compound	space group	case	theory	remark	result	lab value
Ni5Pd	#187	-	EAM (force field)	-	c44 46.39 GPa	-
rock-salt InSe	Fm-3m	-	DFT (PBEsol)	-	cell volume per atom 24.4 Å3/atom	-
Ti3Ni5	Im-3m	-	PW91	-	N(E) within ~0.2 eV of EF 1.163 states/eV per atom	-
LuGa2AlS6	R3	-	HSE06@PBE	-	calculated Eg^dir 2.093 eV	-
AlLuO3	P-3m1	-	DFT (PBE)	doubtful: it includes the strain energy of another functional's geometry	ΔEf -2.78 eV atom⁻¹	-
Zn2CdMgO4	#156	uniaxial strain ∥ [11-20]: -2%	DFT (PBE)	-	a 3.365 Å; cell length c 11.03 Å; density 5.161 g cm⁻³; average nearest-neighbor distance ⟨dNN⟩ 2.014 Å; shortest center-to-vertex distance in the Zn coordination polyhedron 1.987 Å; longest Zn bond length in the first coordination shell 2.031 Å	-
MoC2	#180	-	DFT (PBEsol)	-	ΔEf 1.13 eV atom⁻¹	-
SrSnS3	Pnma	+1.5% uniaxial strain along [100]	PBE+D3(BJ)	-	electron band mass 0.55 mₑ	-
Li3Na3Cl4I2	#10	-	PET-MAD-S 1.6+D3(BJ) (machine-learned potential)	-	cell volume per atom 22.1 Å3/atom	-
ThAu2Al2	P4/nmm	-	DFT (r2SCAN)	-	N(E) within ~0.2 eV of EF 0.362 states/eV per atom	-
orthorhombic MgSiN2	-	+2.4% [001]/[010] shear strain	DFT (PBEsol)	-	electron band mass 0.35 mₑ	-
anatase-type SnO2	I41/amd	-	DFT (PBEsol)	without LO-TO splitting	highest Γ-point phonon frequency 722 cm⁻¹	SnO2 (rutile, P42/mnm): highest zone-centre phonon = 779.2 cm⁻¹ (powder, Raman)
MgNi3O4	#223	-	DFT (PBE)	-	calculated bandgap 0.00 eV	-
ordered Sn0.5Si0.5O2	#5	+2.4% (010) biaxial strain, out-of-plane dimension fixed	PBE+D3(BJ)	-	electron band mass 0.65 mₑ	-
TiNiLa2O6	#225	-	DFT (PBEsol)	-	ΔEf -2.90 eV atom⁻¹	-
VH	#225	with the lattice vectors of NiH	DFT (PBEsol)	-	N(E) within ~0.2 eV of EF 0.673 states/eV per atom; mean Fermi velocity ⟨vF⟩ 3.731 10⁵ m/s; c11 408.7 GPa; c12 421.8 GPa; c44 -63.15 GPa	-
TiCu	R-3m	-	SevenNet-l3i5 (machine-learned potential)	-	c11 127.3 GPa; c12 102.7 GPa; c13 84.00 GPa; c33 145.9 GPa; c44 33.16 GPa	-
Heusler SnNi2Mg	-	-	DFT-LDA	-	N(E) within ~0.2 eV of EF 0.483 states/eV per atom; mean Fermi velocity ⟨vF⟩ 6.632 10⁵ m/s; G_Hill 59.19 GPa; VRH-averaged elastic modulus E 156.4 GPa; c11 182.5 GPa; c12 126.9 GPa	-
LiPt7	#225	-	PET-OMat-S (machine-learned potential)	-	G_Hill 69.93 GPa; VRH-averaged elastic modulus E 188.6 GPa; c11 273.1 GPa; c12 175.4 GPa; c44 88.98 GPa; VRH Poisson's ratio 0.349	-
ordered Sb2S1.5Se1.5	#6	-	PBE+D3(BJ)	-	harmonic mean of the directional hole effective masses 0.546 mₑ	-
ordered Ga0.5Al0.5N	#156	(11-20)-plane biaxial strain: -1.5%	HSE06@PBE	-	calculated bandgap 4.12 eV	-
MgSnSTe	P4/mmm	-	TPSS	-	N(E) within ~0.2 eV of EF 0.077 states/eV per atom	-
PbRuBa2O6	#123	-	MACE-MPA-0 (machine-learned potential)	-	cell volume per atom 15.2 Å3/atom	-
Al3GaInAs5	#160	-	PET-MAD-S 1.6 (machine-learned potential)	-	lowest zone-center optical phonon frequency (negative if imaginary) 41.56 cm⁻¹	-
HfWC	P3m1	-	PET-OMat-S (machine-learned potential)	-	c44 91.01 GPa; VRH Poisson's ratio 0.297; longitudinal acoustic velocity (polycrystalline average) 4.936 km/s; speed of sound (shear waves, polycrystal) 2.654 km/s; Debye temperature ΘD from the average sound velocity 364.8 K	-
hcp Cr	-	-	PET-OMAD-S (machine-learned potential)	-	cell volume per atom 11.5 Å3/atom	Cr (Im-3m): volume = 11.99 Å³/atom (diffraction)
AlNdGe	#109	-	WC	-	net spin moment 1.17 μ_B/atom	saturation moment per atom = 0.9333 μB (noncentrosymmetric tetragonal I4_1md, single crystal, in a saturating field, 2 K, magnetometry)
ZrN	#194	-	PET-OMAD-S (machine-learned potential)	-	lowest zone-center optical phonon frequency (negative if imaginary) 174.0 cm⁻¹	-
GaSb	-	-	hybrid DFT (HSE06)	-	calculated bandgap 0.60 eV	band gap = 0.67 eV (direct)
LiSbCl2I2	P3m1	at 3 GPa	DFT-LDA	-	calculated bandgap 0.00 eV	-
CaTaCo5Ni5	Cmm2	-	MACE-MPA-0 (machine-learned potential)	-	cell volume per atom 13.1 Å3/atom	-
Ce3ZrO8	C2/m	-	DFT (PBEsol)	-	lowest zone-center optical phonon frequency (negative if imaginary) 53.11 cm⁻¹	-